First-principles data

| Compound | Space group | Case | Functional | Remark | Result | expt. |
|---|---|---|---|---|---|---|
| HfTiSe4 | Pmn21 | on the lattice of HfTiS4 | DFT (PBEsol) | - | density of states within about 0.4 eV of the Fermi energy 0.345 states/eV per atom | - |
| tetragonal OF₂ | I4₁/amd | - | rVV10 | - | lowest zone-center optical phonon frequency (negative if imaginary) 20.39 cm^-1 | - |
| rhombohedral Al₃BAs₄ | R3m | - | PBE0 | - | theoretical direct gap Eg,dir 1.883 eV | - |
| trigonal BaSr₂Bi₂ | P3̄m1 | - | DFT (r2SCAN) | doubtful: two programs disagree under PBEsol | theoretical direct gap Eg,dir 1.381 eV | - |
| C54 TiGe2 | Fddd | +1% biaxial strain in the (001) plane | HSE03 | - | theoretical band gap Eg 0.00 eV | unstrained TiGe2 (Fddd): band gap 0 eV (metallic, no gap) |
| trigonal B₆Sb₅P | P31m | - | DFT (PBEsol) | doubtful | static dielectric constant ε0 11.8 | - |
| orthorhombic ScAlN₂ | Pmmn | - | DFT (r2SCAN) | - | volume per atom 9.9 Å³ per atom | - |
| tetragonal CdZn₂STe₂ | I4̄m2 | -3% uniaxial strain along [001] | MACE-MPA-0 (machine-learned potential) | without LO-TO splitting | highest optical phonon frequency at Γ 231 cm^-1 | - |
| orthorhombic TiRhPtAu | Pmmm | on the lattice of ZrRhPtAu | DFT (PBEsol) | - | mean magnitude of the group velocity on the Fermi surface 2.359 10⁵ m/s | - |
| Ni7Cu | Fm-3m | on the lattice of Ni7Ag | DFT (r2SCAN) | - | total magnetic moment per atom 0.63 μ_B/atom | - |
| Ca2SnTe3 | Immm | -1% uniaxial strain along [010] | DFT (PBEsol) | doubtful | average ε∞ 12.70; orientationally averaged refractive index in the long-wavelength limit 3.563 | - |
| rhombohedral In₄PAsSb₂ | R3m | at 1 GPa | MACE-MPA-0+D3(BJ) (machine-learned potential) | - | lowest zone-center optical phonon frequency (negative if imaginary) 25.50 cm^-1 | - |
| orthorhombic Pb₃ZnSeTe₃ | Amm2 | - | GFN1-xTB (tight binding) | doubtful: it relaxed to a cell whose proportions differ from the given one's by over 8% | GH 25.86 GPa; Young's modulus E in the Hill approximation 67.15 GPa; Poisson's ratio (Voigt–Reuss–Hill average) 0.298; polycrystalline longitudinal elastic wave velocity vl 3.289 km s⁻¹; polycrystalline shear wave velocity 1.764 km s⁻¹; Debye temperature from elastic wave velocities 191.6 K | - |
| Sc3AlN4 | C2/m | +1.5% biaxial strain in the (001) plane | DFT (r2SCAN) | - | a-axis length 10.47 Å; b-axis length 3.160 Å; length of lattice vector c 5.376 Å; density ρ 4.136 g/cm³; avg. NN distance rNN 2.168 Å; shortest N nearest-neighbour distance 2.143 Å | - |
| GeSiO4 | Cmmm | at 3 GPa | DFT (PBEsol) | without LO-TO splitting | highest optical phonon frequency at Γ 894 cm^-1 | - |
| A15 W | - | - | DFT (r2SCAN) | - | volume per atom 16.1 Å³ per atom | volume 16.42 Å³/atom (diffraction) |